First-principles data

formula; symmetry; case; functional; remark; result; measured
ordered Pt2CuIn0.5Ga0.5; I4/mmm; -; DFT (PBEsol); -; formation enthalpy -0.4 eV per atom; -
GeSb2S4; I-4m2; -; DFT (PBEsol); -; formation enthalpy -0.2 eV per atom; -
C28H14S2; P-1; -; r2SCAN meta-GGA; doubtful: it includes the strain energy of another functional's geometry; formation enthalpy 0.0 eV per atom; -
ordered AlP0.5As0.5; P4/mmm; -; DFT (PBEsol); -; formation enthalpy -0.3 eV per atom; -
filled skutterudite CaOs4Sb12; -; -; r2SCAN meta-GGA; doubtful: the average over energy may be far from the value at the Fermi level itself, and can even change the other way; average DOS within approximately ±0.4 eV of the Fermi level 0.675 states/eV per atom; -
Ba4PbSeI2; P2/m; -3% equibiaxial strain in (001); PET-OMat-S+D3(BJ) (machine-learned potential); -; volume per atom 42 Å3/atom; -
Ir2Co8NiPt; C2; -; DFT (PBEsol); -; formation enthalpy 0.0 eV per atom; -
Ba2ScS4; I4/mmm; -; SevenNet-l3i5 (machine-learned potential); -; lowest q = 0 optical phonon frequency ν_opt (minus sign if imaginary) 54.19 cm-1; -
GeCl2F2; Fdd2; -; PBEsol+D3(BJ); -; volume per atom 22 Å3/atom; -
V3In; P4/mmm; -; r2SCAN+SOC; -; "average DOS within approximately ±0.2 eV of the Fermi level 0.655 states/eV per atom; ⟨vF⟩ 2.747 10⁵ m/s"; -
Ta2W3Ti2; R-3m; -; DFT-LDA; -; volume per atom 16 Å3/atom; -
AgPt7; R-3m; -; SevenNet-l3i5 (machine-learned potential); -; bulk elastic modulus 220 GPa; -
ordered Ta0.2Nb0.8Ru; P2/m; under uniaxial strain of +0.8% in the [001] direction; revTPSS; -; average DOS within approximately ±0.2 eV of the Fermi level 0.669 states/eV per atom; -
MnP-type iridium monosilicide; -; -; vdW-DF-cx; -; volume per atom 14 Å3/atom; volume = 13.99 Å³/atom (diffraction)
MgZrPd2; Cmmm; +4.5% biaxial strain in the (100) plane; PET-OMAD-S (machine-learned potential); doubtful: it relaxed to a cell whose proportions differ from the given one's by over 8%; "energy relative to the unstrained structure 24.03 meV/atom; mean in-plane stress σ∥ (positive = tensile) 4.852 GPa"; -
Ba2CdSe2F2; P-4m2; -; DFT (PBEsol); -; "lowest q = 0 optical phonon frequency ν_opt (minus sign if imaginary) 60.90 cm-1; mean electronic dielectric constant ε∞ 5.068; onset energy of strong light absorption (abs. coeff. 10/μm) 3.081 eV; R at 589 nm 20.63 %; 589 nm refractive index 2.660; extinction coefficient k at 589 nm 0.096"; -
Pd5Cu3; P4/mmm; using the Au5Cu3 cell parameters; r2SCAN+SOC; -; average DOS within approximately ±0.2 eV of the Fermi level 0.948 states/eV per atom; -
Ba3Zn2Pb2Ge2; Cm; -; r2SCAN meta-GGA; -; average DOS within approximately ±0.2 eV of the Fermi level 0.203 states/eV per atom; -
C13H16Ru; P-1; under 4 GPa; rev-vdW-DF2; -; volume per atom 7 Å3/atom; C13H16Ru (P-1) at ambient pressure: volume = 8.54 Å³/atom (100 K, diffraction)
wurtzite GaP; P63mc; +1.5% shear strain between [1-100] and [0001]; DFT-LDA; -; "hole effective mass (harmonic mean over directions) 0.248 m0; energy relative to the unstrained structure 0.598 meV/atom; shear stress 0.636 GPa"; unstrained GaP (zincblende, F-43m): hole mass = 0.5 m_e (300 K)
NbCo4Pt; F-43m; -; r2SCAN meta-GGA; doubtful; "Hill shear modulus 81.88 GPa; modulus of elasticity (Hill average) 218.9 GPa; C11 327.4 GPa; C12 171.7 GPa; C44 84.69 GPa; μ_orb of the most magnetic element 0.044 Bohr magnetons"; -
Hf2CrMoN2; Amm2; -; r2SCAN+SOC; -; "average DOS within approximately ±0.2 eV of the Fermi level 0.568 states/eV per atom; largest local spin magnetic moment μ_spin 2.627 Bohr magnetons; maximum absolute local orbital moment 0.015 Bohr magnetons"; -
BaGe3Te4; Pm; +1.5% biaxial strain parallel to (100), zero out-of-plane strain; DFT (PBEsol); doubtful: it relaxed to a cell whose proportions differ from the given one's by over 8%; calculated Eg 0.6 eV; -
Zr4Ag; C2/m; -; OFR2; -; calculated Eg 0.0 eV; -